DFT results

ScAl2BN4 (No. 6) / PBE / lattice parameter along the a axis 4.740 Å / unit-cell edge length b 3.086 Å / lattice constant c 5.563 Å / density ρ 3.383 g cm⁻³ / mean distance to the closest neighbouring atom 1.773 Å / cell angle beta (conventional cell) 90.01 °
RuCoSnAl (No. 99), under biaxial strain of +1% in the (001) plane / PBE / lattice parameter along the a axis 3.131 Å / lattice constant c 5.960 Å / density ρ 8.688 g cm⁻³ / mean distance to the closest neighbouring atom 2.640 Å / minimum first-shell distance around Ru 2.629 Å / maximum first-shell Ru–neighbour separation r_max 3.131 Å
Sb2AsPF (No. 12), under biaxial strain of -1% in the (001) plane / PBE+D3(BJ) / lattice parameter along the a axis 10.79 Å / unit-cell edge length b 3.878 Å / lattice constant c 11.32 Å / density ρ 5.709 g cm⁻³ / mean distance to the closest neighbouring atom 2.375 Å / minimum first-shell distance around As 2.465 Å
HfZrTi2Si4 (Pm), +1% biaxial strain in the (001) plane / PBE / lattice parameter along the a axis 5.215 Å / unit-cell edge length b 3.755 Å / lattice constant c 6.726 Å / density ρ 6.024 g cm⁻³ / mean distance to the closest neighbouring atom 2.561 Å / minimum first-shell distance around Hf 2.691 Å
MgPbO2 (No. 38) / PBEsol / lattice parameter along the a axis 3.074 Å / unit-cell edge length b 3.063 Å / lattice constant c 12.02 Å / density ρ 7.735 g cm⁻³ / mean distance to the closest neighbouring atom 2.149 Å / minimum first-shell distance around O 2.011 Å
Ga2SiTe (No. 156), under biaxial strain of +2% in the (0001) plane / PBE+D3(BJ) / lattice parameter along the a axis 4.233 Å / lattice constant c 6.883 Å / density ρ 4.589 g cm⁻³ / mean distance to the closest neighbouring atom 2.514 Å / minimum first-shell distance around Te 2.756 Å / maximum first-shell Te–neighbour separation r_max 2.860 Å
ordered TaW0.5Mo0.5Se4 (No. 25), under biaxial strain of +3.6% in the (010) plane / PBE+D3(BJ) / lattice parameter along the a axis 3.472 Å / unit-cell edge length b 12.45 Å / lattice constant c 6.024 Å / density ρ 8.123 g cm⁻³ / mean distance to the closest neighbouring atom 2.575 Å / minimum first-shell distance around Ta 2.596 Å
ordered PbZr0.5Ti0.5O3 (No. 38), uniaxially strained by -2% along [010] / PBE / lattice parameter along the a axis 3.996 Å / unit-cell edge length b 7.868 Å / lattice constant c 9.302 Å / density ρ 7.375 g cm⁻³ / mean distance to the closest neighbouring atom 2.032 Å / minimum first-shell distance around Pb 2.455 Å
body-centered tetragonal ZnO / PBE / lattice parameter along the a axis 5.623 Å / lattice constant c 3.287 Å / density ρ 5.202 g cm⁻³ / mean distance to the closest neighbouring atom 1.971 Å / minimum first-shell distance around Zn 1.971 Å / maximum first-shell Zn–neighbour separation r_max 2.042 Å [observed: ZnO (P63mc): density 5.66 g/cm³ (300 K)]
AgSbCrO4 (No. 74) / PBE+U / lattice parameter along the a axis 6.065 Å / unit-cell edge length b 6.279 Å / lattice constant c 10.22 Å
In3Ga2P5 (R3m), -1.5% biaxial strain in the (0001) plane / PBEsol / lattice parameter along the a axis 3.970 Å / lattice constant c 49.97 Å / density ρ 4.665 g cm⁻³ / mean distance to the closest neighbouring atom 2.415 Å / minimum first-shell distance around In 2.486 Å / maximum first-shell In–neighbour separation r_max 2.541 Å
CrTaTe4 (No. 10), uniaxially strained by -2% along [010] / rev-vdW-DF2 / lattice parameter along the a axis 6.423 Å / unit-cell edge length b 3.656 Å / lattice constant c 6.770 Å / density ρ 7.765 g cm⁻³ / mean distance to the closest neighbouring atom 2.723 Å / minimum first-shell distance around Ta 2.775 Å
ZrRe2 (No. 194) / PBE / lattice parameter along the a axis 5.292 Å / lattice constant c 8.671 Å / density ρ 14.64 g cm⁻³ / mean distance to the closest neighbouring atom 2.757 Å [observed: a = 5.27, c = 8.635 Å (MgZn2 type (C14))]
HfMoSi (No. 62), under biaxial strain of +4.5% in the (001) plane / PBEsol / lattice parameter along the a axis 7.212 Å / unit-cell edge length b 3.610 Å / lattice constant c 7.913 Å / density ρ 9.752 g cm⁻³ / mean distance to the closest neighbouring atom 2.613 Å / minimum first-shell distance around Si 2.531 Å
SnAl2 (Immm), at 1 GPa / PBE / lattice parameter along the a axis 3.062 Å / unit-cell edge length b 3.941 Å / lattice constant c 10.17 Å / density ρ 4.675 g cm⁻³ / mean distance to the closest neighbouring atom 2.902 Å / minimum first-shell distance around Sn 3.062 Å
Nb2Ta3Ru3 (No. 166), at a pressure of 6 GPa / PBE / lattice parameter along the a axis 5.946 Å / lattice constant c 12.83 Å / density ρ 13.09 g cm⁻³ / mean distance to the closest neighbouring atom 2.742 Å / minimum first-shell distance around Ta 2.742 Å / maximum first-shell Ta–neighbour separation r_max 2.973 Å
LiAgF4 (No. 14), at a pressure of 5 GPa / PBEsol / lattice parameter along the a axis 5.215 Å / unit-cell edge length b 6.948 Å / lattice constant c 8.645 Å / density ρ 4.597 g cm⁻³ / mean distance to the closest neighbouring atom 1.872 Å / minimum first-shell distance around F 1.845 Å
IrCo2 (Immm), +3% biaxial strain in the (010) plane / PBE / lattice parameter along the a axis 2.705 Å / unit-cell edge length b 3.482 Å / lattice constant c 7.882 Å / density ρ 13.87 g cm⁻³ / mean distance to the closest neighbouring atom 2.548 Å / minimum first-shell distance around Co 2.528 Å
MgZn3S4 (Pm-3m), at 10 GPa / PBEsol / lattice parameter along the a axis 4.915 Å / density ρ 4.876 g cm⁻³ / mean distance to the closest neighbouring atom 2.458 Å / minimum first-shell distance around S 2.458 Å / maximum first-shell S–neighbour separation r_max 2.458 Å / relative volume change -8.437 %
CdMnSe2 (R-3m) / PBE / lattice parameter along the a axis 3.941 Å / lattice constant c 19.47 Å / density ρ 6.188 g cm⁻³ / mean distance to the closest neighbouring atom 2.761 Å / minimum first-shell distance around Se 2.725 Å / maximum first-shell Se–neighbour separation r_max 2.868 Å
W6Ir5Pt (No. 25), at a pressure of 5 GPa / r2SCAN / lattice parameter along the a axis 2.751 Å / unit-cell edge length b 13.35 Å / lattice constant c 4.834 Å / density ρ 21.13 g cm⁻³ / mean distance to the closest neighbouring atom 2.711 Å / minimum first-shell distance around Ir 2.687 Å
NaAuBr2 (R-3m) / r2SCAN / lattice parameter along the a axis 4.236 Å / lattice constant c 19.42 Å / density ρ 6.268 g cm⁻³ / mean distance to the closest neighbouring atom 2.915 Å / minimum first-shell distance around Na 2.970 Å / maximum first-shell Na–neighbour separation r_max 2.970 Å
La3Ti2AlO9 (No. 123), at a pressure of 16 GPa / LDA / lattice parameter along the a axis 3.755 Å / lattice constant c 11.26 Å / density ρ 7.146 g cm⁻³ / mean distance to the closest neighbouring atom 2.012 Å / average distance from the Al site to its 6 nearest neighbors 1.849 Å
ordered Ga1.5Al1.5NP2 (No. 8), under biaxial strain of -1.6% in the (010) plane / LDA / lattice parameter along the a axis 13.12 Å / unit-cell edge length b 3.649 Å / lattice constant c 8.480 Å / density ρ 3.765 g cm⁻³ / mean distance to the closest neighbouring atom 2.079 Å / minimum first-shell distance around P 2.237 Å
ordered KCl0.75Br0.25 (No. 47), under biaxial strain of +1.2% in the (010) plane / LDA / lattice parameter along the a axis 3.739 Å / unit-cell edge length b 5.180 Å / lattice constant c 10.56 Å / density ρ 2.783 g cm⁻³ / mean distance to the closest neighbouring atom 3.182 Å / minimum first-shell distance around K 3.161 Å
Li6CoCl8 Suzuki phase / PBE / lattice parameter along the a axis 10.29 Å / density ρ 2.340 g cm⁻³ / mean distance to the closest neighbouring atom 2.514 Å / minimum first-shell distance around Li 2.573 Å / maximum first-shell Li–neighbour separation r_max 2.576 Å [observed: a = 10.258 Å (powder, diffraction)]
α-WO3 (No. 129) / PBE / lattice parameter along the a axis 5.366 Å / lattice constant c 3.984 Å / density ρ 6.712 g cm⁻³ / mean distance to the closest neighbouring atom 1.841 Å / maximum first-shell W–neighbour separation r_max 1.914 Å [observed: a = 5.303, c = 3.935 Å (diffraction); WO3 (P21/c): density 7.13 g/cm³]
Sr2MnS3O9 (No. 2) / PBE+U / lattice parameter along the a axis 7.596 Å / unit-cell edge length b 7.761 Å / lattice constant c 8.705 Å
Cr2B2C (Cmcm) / PBE / lattice parameter along the a axis 3.148 Å / unit-cell edge length b 17.64 Å / lattice constant c 2.799 Å
MgSn5O6 (No. 6), at a pressure of 5 GPa / r2SCAN+D3(BJ) / lattice parameter along the a axis 5.551 Å / unit-cell edge length b 3.144 Å / lattice constant c 11.24 Å / density ρ 6.151 g cm⁻³ / mean distance to the closest neighbouring atom 2.057 Å / minimum first-shell distance around Mg 1.919 Å
Cr3SnAs7 (No. 2) / PBE / lattice parameter along the a axis 6.691 Å / unit-cell edge length b 6.817 Å / lattice constant c 11.20 Å
Ba2LaFe3O9 (No. 164), uniaxially strained by +1% along [11-20] / LDA / lattice parameter along the a axis 5.428 Å / lattice constant c 6.598 Å / density ρ 7.108 g cm⁻³ / mean distance to the closest neighbouring atom 2.068 Å / minimum first-shell distance around La 2.615 Å / maximum first-shell La–neighbour separation r_max 2.740 Å